1. mackinawite (FeS): r2SCAN+rVV10 crystal density 3.97 g/cm^3, decomposition energy ΔE_d (compound minus competing phases) -32 meV per atom, atomisation energy per atom 4.53 eV per atom [measured: density 4.3 g/cm³ (mackinawite, natural mineral, minor Ni, calculated from X-ray cell); FeS (phase not stated): cohesive energy 792 kJ/mol, or 4.1 eV per atom (heats of formation)]
2. Li₄SnS₄ in P4₂/nmc, no. 137, ion: Li, by: vacancy, directions: 1: a learned potential (on structures that it relaxed and DFT didn't) diffusion barrier of lithium vacancies along the easiest route, computed with a machine-learning force field (MLFF) 0.37 eV
3. Co₃O₂(BO₃) in P2/m, no. 10: r2SCAN+U crystal density 5.27 g/cm^3, decomposition energy ΔE_d (compound minus competing phases) 40 meV per atom, density of states at the Fermi energy 0.26 per eV per atom
4. CaThF₆ in P6̄, no. 174: r2SCAN net spin moment 0.00 Bohr magnetons per atom
5. SmAgS₂ in R3̄m, no. 166: vdW-DF-cx crystal density 6.30 g/cm^3, decomposition energy ΔE_d (compound minus competing phases) 100 meV per atom
6. Tl2Hf(BO3)2 in R-3m: HSE06 average volume per atom 15.5 Å3/atom
7. Yb₆Ni₃Al₇O₂₄ in I4₁/a, no. 88: r2SCAN+U crystal density 6.92 g/cm^3, decomposition energy ΔE_d (compound minus competing phases) 33 meV per atom
8. CeSiO₄ in I4₁/amd, no. 141, no spin: PBE ΔE_f -3.08 eV per atom [measured: CeSiO4 (I41/amd): formation enthalpy -1972 kJ/mol, or -3.406 eV/atom (powder, 298 K, oxide melt solution calorimetry)]
9. CoSi₃P₃ in Cm, no. 8: PBE net spin moment 0.00 Bohr magnetons per atom
10. Sr3Fe2O5Cl2 in I4/mmm: PBEsol+DMFT at 600 K, paramagnetic maximum root-mean-square z component of the instantaneous local moment in DMFT 4.67 μB, largest persistent on-site moment along one axis in the paramagnetic DMFT solution 4.6 μB, theoretical energy gap of the paramagnetic state from dynamical mean-field theory 2.7 eV [measured: optical gap 2.2 eV (from a Tauc plot that assumes a direct gap, at room temperature, by spectroscopic ellipsometry, on a single crystal)]
11. InAlCl₄ in Pnma, no. 62: r2SCAN+rVV10 ΔE_f -1.61 eV per atom
12. Ag₂Fe₄S₇ in C2, no. 5: r2SCAN max. atomic moment 3.36 μB, magnetization 0.00 T
13. Li₃La₃Ir₂O₁₂ in P1, no. 1: r2SCAN net spin moment 0.00 Bohr magnetons per atom
14. NiRhAl₄ in R3̄m, no. 166: PBE net spin moment 0.00 Bohr magnetons per atom
15. Na₂Ag₂SnO₄ in C2/m, no. 12: HSE06 theoretical band gap 1.92 eV
16. (SeS₇)₂(I₂) in C2/m, no. 12: r2SCAN+D4 average volume per atom 32.6 Å3/atom
17. NiFeF6 in P21/c: r2SCAN+U ΔE_f -2.21 eV per atom
18. MnV₂O₆ in C2, no. 5: r2SCAN+U crystal density 2.00 g/cm^3, decomposition energy ΔE_d (compound minus competing phases) 80 meV per atom
19. Fe3Co4Al in Im-3m: PBE max. atomic moment 2.81 μB, magnetization 1.79 T, magnitude of the spin polarisation of the Fermi-level density of states 25 %, ferromagnetic stabilization energy relative to the lowest competing magnetic order 137 meV per magnetic atom
20. PdGeS₃ in C2/m, no. 12: HSE06 theoretical band gap 2.22 eV
21. HgMn₃O₆ in P2/m, no. 10: r2SCAN+U average volume per atom 12.5 Å3/atom
22. La₂PtAuZn₂ in Pmc2₁, no. 26: PBE ΔE_f -0.79 eV per atom
23. Li₂NiFeO₄ in P2/c, no. 13: r2SCAN+U net spin moment 0.50 Bohr magnetons per atom
24. Rb₂CuTaSe₄ in Fddd, no. 70: r2SCAN theoretical band gap 2.24 eV
25. U₃Rh₄Ge₄ in Immm, no. 71: r2SCAN ΔE_f -0.72 eV per atom
26. (POCl3)(Cl2)2 in Cm: r2SCAN+D4 theoretical band gap 2.97 eV
27. NaLuHgF₆ in P6̄2c, no. 190: PBE0 net spin moment 0.00 Bohr magnetons per atom
28. Zn₃Al₂Te₆ in C2, no. 5: HSEsol net spin moment 0.00 Bohr magnetons per atom
29. CsFeGe₂O₆ in P1, no. 1: r2SCAN+U ΔE_f -1.88 eV per atom
30. Ac₂O₂(NO₃)I in P4bm, no. 100: r2SCAN+rVV10 maximum IR mode intensity 1478 km/mol per formula unit, total integrated infrared absorption intensity per unit volume 39.13 km/mol per Å³, fraction of the total IR intensity in the strongest line 23 %, maximum zone-center phonon frequency without the nonanalytic correction 1545 cm^-1
31. 3R-NbS₂: r2SCAN+rVV10 crystal density 4.40 g/cm^3, decomposition energy ΔE_d (compound minus competing phases) -10 meV per atom [measured: density 4.54 g/cm³]
32. S₂O₃Br₃Cl in P1̄, no. 2: r2SCAN+D4 ΔE_f -0.57 eV per atom